Calculated properties

compound; space group; case; theory; remark; result; measured
PtS2; R-3m; start: r²SCAN; GW (G₀W₀@r²SCAN); -; calculated band gap 1.5 eV; PtS2 (P-3m1): band gap 0.7 eV (powder, quoted from Hulliger)
Sn3TeSe2; P3m1; -; r²SCAN+rVV10; without spin-orbit coupling; calculated band gap 0.1 eV; -
Sc5CS4; I4/m; -; r2SCAN meta-GGA; -; formation energy -1.9 eV per atom; -
Y2NF3; P-4m2; -; r2SCAN meta-GGA; -; volume 14 Å³ per atom; -